First-principles data

crystal & symmetry & system & theory & remark & result & experiment \\
\hline
anti-Ruddlesden–Popper Ca4As2O & I4/mmm & - & PBE & - & wavenumber of the lowest-lying optical phonon at the Brillouin zone centre (negative if imaginary) 93.60 cm^-1; orientationally averaged electronic relative permittivity εr,∞ 8.264; isotropically averaged refractive index n(λ → ∞) 2.875 & - \\
anti-CdCl2-type Cs2O & - & +1.2% (0001) biaxial strain & LDA & - & total energy per atom referenced to zero strain 1.002 meV atom⁻¹; mean in-plane stress (negative in compression) 0.432 GPa & - \\
cubic TiSe & Pm-3m, #221 & - & r2SCAN & - & DOS within ~0.4 eV of EF 0.478 states/eV per atom & - \\
hexagonal MoWO4 & P-6m2, #187 & - & PET-MAD-S 1.6+D3(BJ) (machine-learned potential) & - & wavenumber of the lowest-lying optical phonon at the Brillouin zone centre (negative if imaginary) 23.73 cm^-1 & - \\
tetragonal Fe2LaSrO6 & P4/mmm, #123 & spin polarisation off & PBEsol & - & unit cell dimension a 3.771 Å; density 6.762 g/cm^3; average nearest-neighbor distance 2.022 Å & - \\
Sc5InN6 & C2/m & +3% biaxial strain in the (001) plane, other dimensions held & PBEsol & doubtful: the k-points may have missed a band edge, or a crossing of bands & conduction-band effective mass 0.41 mₑ & - \\
orthorhombic Ni2Co5Fe7 & Cmmm, #65 & - & MEAM (force field) & - & wavenumber of the lowest-lying optical phonon at the Brillouin zone centre (negative if imaginary) 23.38 cm^-1 & - \\
monoclinic WHfO5 & Pm, #6 & -1% (010) biaxial strain & PBEsol & - & volume 13.3 A^3/atom & - \\
alpha-Hf & - & - & r2SCAN & - & DOS within ~0.2 eV of EF 0.667 states/eV per atom; average Fermi velocity 4.553 10⁵ m/s & - \\
tetragonal Cd2SeTe & P-4m2, #115 & - & PBEsol & without LO-TO splitting & highest Γ-point phonon frequency 169 cm^-1 & - \\
trigonal PtTe2 & P-3m1, #164 & - & r²SCAN+rVV10 & - & compression modulus 56 GPa & - \\
orthorhombic NaAg3S2 & Ibam, #72 & lattice parameters set to Ag3CuS2 values & LDA & - & hole effective mass mh* harmonically averaged over directions 0.415 mₑ & - \\
orthorhombic AlGa2P2Sb & Imm2, #44 & - & revPBE & - & calculated bandgap energy 0.86 eV & - \\
rhombohedral Zn4MgS5 & R3m, #160 & - & HSE06 & - & calculated min. direct gap 3.518 eV & - \\
monoclinic W2Se3S & Cm, #8 & -3% (100) biaxial strain & PBE+D3(BJ) & - & volume 18.5 A^3/atom & - \\
zincblende GaAs & F-43m, #216 & under uniaxial strain of +3% in the [110] direction, other dimensions fixed & GFN1-xTB (tight binding) & without LO-TO splitting & highest Γ-point phonon frequency 208 cm^-1 & unstrained GaAs (F-43m): highest zone-centre phonon = 267.5 cm⁻¹ (zone-centre TO phonon) \\